DFT results

(11-20) hcp Pt surface, 5.5 Å film by RPBE -> work function 5.30 eV; vs expt.: Pt (Fm-3m): work function = 5.36 eV (average over surfaces)
(100) Cu2Sb-type MnAlGe surface, 3.9 Å film by GGA-PBEsol -> work function 4.53 eV
(0001) hcp Lu surface, 16.1 Å film by GGA-PBEsol -> work function 3.44 eV; vs expt.: Lu (P63/mmc): work function = 3.3 eV (experimental value quoted from Michaelson's 1977 compilation)
PdNiGeSi (space group Pmc21), (010) surface, 5.9 Å film by LDA -> work function 4.56 eV
CsCl-type LiAg (space group Pm-3m), (110) surface, 4.4 Å film by GGA-PBE -> work function 3.39 eV
(001) B20 AuBe surface, 11.6 Å film by r²SCAN -> work function 4.75 eV
Li2RhGa (space group F-43m), (110) surface, 8.4 Å film by r²SCAN -> work function 3.61 eV
ZrSe<sub>3</sub>, substitutional P on the Se site (PSe) (4-fold site) in a sheet, 1 in 24 by GGA-PBEsol -> work function 5.29 eV
IrCoAl<sub>2</sub>, (110) surface slab, about 8 Å thick, with Ti for the outermost Al by GGA-PBEsol -> work function 4.73 eV
NbCd3 (space group Pm-3m), (111) surface, 9.8 Å film by BLYP -> work function 3.40 eV
Cr (space group Im-3m), (111) surface, 5.7 Å film by r2SCAN+rVV10 (remark: doubtful) -> work function 4.15 eV; vs expt.: Cr (α, bcc, Im-3m): work function = 4.5 eV
(110) InGaSe<sub>2</sub> surface (space group P4/mmm, #123), 5.7 Å film by GGA-PBE -> work function 4.40 eV
(10-10) TaCu surface (space group R-3m, #166), 5.7 Å film by GGA-PBE -> work function 4.41 eV
(110) CrCo<sub>2</sub>Al surface (space group Fm-3m, #225), 8.0 Å film by WC (remark: doubtful) -> work function 4.74 eV
(0001) α-Ti<sub>2</sub>O<sub>3</sub> surface, 9.3 Å film by r²SCAN -> work function 3.40 eV; vs expt.: Ti2O3 (R-3c): work function = 3.9 eV (single crystal, (10-12) face, UHV cleaved)
(010) FeSb<sub>2</sub> surface (space group Pnnm, #58), 9.8 Å film by GGA-PBE -> work function 4.67 eV
(0001) HgSn<sub>3</sub> surface (space group P6<sub>3</sub>/mmc, #194), 5.5 Å film by GGA-PBE -> work function 4.27 eV
HfZrSe2Te2, sheet by WC (remark: doubtful) -> work function 4.88 eV
(100) CaAgCoAs<sub>2</sub> surface (space group I-4m2, #119), 4.1 Å film by PW91 -> work function 4.64 eV
SnO, substitutional Sb on the Sn site (SbSn) in a sheet, 25% Sb by GGA-PBEsol -> work function 2.89 eV
(110) WMoSi<sub>4</sub> surface (space group Cmme, #67), 7.8 Å film by LDA -> work function 5.01 eV
TaW, (100) surface slab, about 8 Å thick, with Ti for the outermost Ta by GGA-PBEsol -> work function 3.05 eV
(010) In<sub>2</sub>GaAsSb<sub>2</sub> surface (space group Imm2, #44), 6.7 Å film by rVV10 -> work function 4.77 eV
FeS, nanosheet by r²SCAN -> work function 4.92 eV